crystal & symmetry & case & method & theoretical min. direct gap [eV] & expt. \\
\hline
α-plumbous fluoride & - & biaxially strained by +3.6% in the (001) plane, cell otherwise fixed & GLLB-SC & 7.332 & unstrained PbF2 (cubic, Fm-3m): band gap 5.0 eV \\
K2SnF6 (dipotassium hexafluorostannate) & P-3 & - & HSE06@PBE & 7.728 & - \\
In2Na2S3 & C2/m & biaxially strained by +1.6% in the (010) plane & PBE0@PBE & 2.760 & - \\
ordered ZnGa1.5Al0.5O4 & R-3m & - & PBE0@PBE & 5.495 & - \\
SnCdCu2O4 & C2/m & biaxially strained by +1.5% in the (001) plane, cell otherwise fixed & r²SCAN & 0.517 & - \\
ordered Ga0.75Al0.25N & C2/m & at the lattice parameters of Sc3AlN4 & r²SCAN & 0.848 & Ga0.75Al0.25N (alloy, P63mc): band gap 3.95 eV (film, 106 nm, 300 K, spectroscopic ellipsometry) \\
Ga2InP3 & Cm & - & GGA-PBE & 1.178 & - \\
InBN2 & R3m & - & optB88-vdW & 0.812 & - \\
ZnK4AsP & R3m & +1.5% axial strain in the [11-20] direction & PBE0@PBE & 2.157 & - \\
TlTeCl & - & ultrathin sheet & PBE0@PBE & 2.341 & - \\
wurtzite ZnO & P63mc & +3.6% shear strain between [0001] and [11-20] & GGA-PBEsol & 0.676 & unstrained ZnO (P63mc): band gap 3.34 eV \\
CsNaTe & P4/nmm & on the lattice of CsNaSe & PBE0@PBE & 3.961 & - \\
cubic perovskite caesium cadmium fluoride & Pm-3m & - & PBEsol+D3(BJ) & 4.471 & - \\
GaTe (gallium monotelluride) & - & ultrathin sheet, in-plane εxx = εyy = +3% & LDA & 1.401 & - \\
SnSi2O6 & C222 & - & PBEsol+D3(BJ) & 3.115 & - \\
MgGeSb2 & Pna21 & - & PBE0@PBE & 1.608 & - \\
ordered W0.5Mo0.5Se2 & P-6m2 & at the lattice parameters of WMoS4 & HSE06@PBE & 1.797 & unstrained W0.5Mo0.5Se2 (alloy, P63/mmc): smallest direct gap 1.6 eV (80 K, reflectance) \\
TiPbSr2O6 & P4/mmm & - & GGA-PBEsol & 1.095 & - \\
RbAsF6 (rubidium hexafluoroarsenate(V)) & R-3 & -0.8% axial strain in the [0001] direction & HSE06@PBE & 7.666 & - \\
La2Sn2O7 & Fd-3m & -4.5% biaxial strain in the (001) plane & PBE0@PBE & 5.331 & unstrained La2Sn2O7 (pyrochlore, Fd-3m): band gap 4.3 eV \\
ordered Hg0.25Mg0.75S0.5Se0.5 & P3m1 & biaxially strained by -3% in the (11-20) plane & GGA-PBEsol & 0.985 & - \\
Cd2Zn2S3Se & R3m & +3% uniaxial strain along [0001] & r²SCANh & 1.300 & - \\
Cu2GaAlO4 & P-3m1 & on the lattice of Cu2InAlO4 & WC & 1.348 & - \\
ilmenite-type ZnGeO3 & R-3 & +0.5% biaxial strain in the (10-10) plane & GGA-PBE & 2.204 & - \\